Computed values

Formula  Symmetry  experimental value  Method  Cell volume per atom [Å^3/atom]
ilmenite-type sodium manganese trichloride  -  volume = 23.36 Å³/atom (diffraction)  r2SCAN+U  23.4
KNaNdNbO5  P4/nmm  -  r2SCAN  15.1
barium zirconium oxide (BaZrO₃)  I4/mcm  BaZrO3 (Pm-3m): volume = 14.73 Å³/atom (diffraction)  r2SCAN  14.9
samarium orthovanadate (SmVO₄)  I4₁/amd  volume = 13.89 Å³/atom (diffraction)  r2SCAN  14.0
Ca₄P₂Te  I-42d  -  r2SCAN+rVV10  25.5
MgMo2O7  P21  MgMo2O7 (P21/c): volume = 15.68 Å³/atom (diffraction)  r2SCAN  15.9
Cu2WSe4  I-42m  -  r2SCAN+rVV10  23.5
LiCa₃OsO₆  R-3c  volume = 12.17 Å³/atom (290 K, diffraction)  r2SCAN  12.1